Computed values

compound & symmetry & theory & remark & formation enthalpy [eV/atom] & measured \\
\hline
SnSi3C2Ge2 & Pmm2 & PW91+SOC & doubtful: it includes the strain energy of another functional's geometry & 0.39 & - \\
CsCl-type AlRh & - & DFT (PBE) & - & -1.08 & formation enthalpy = -212.7 kJ/mol (powder, direct synthesis calorimetry) \\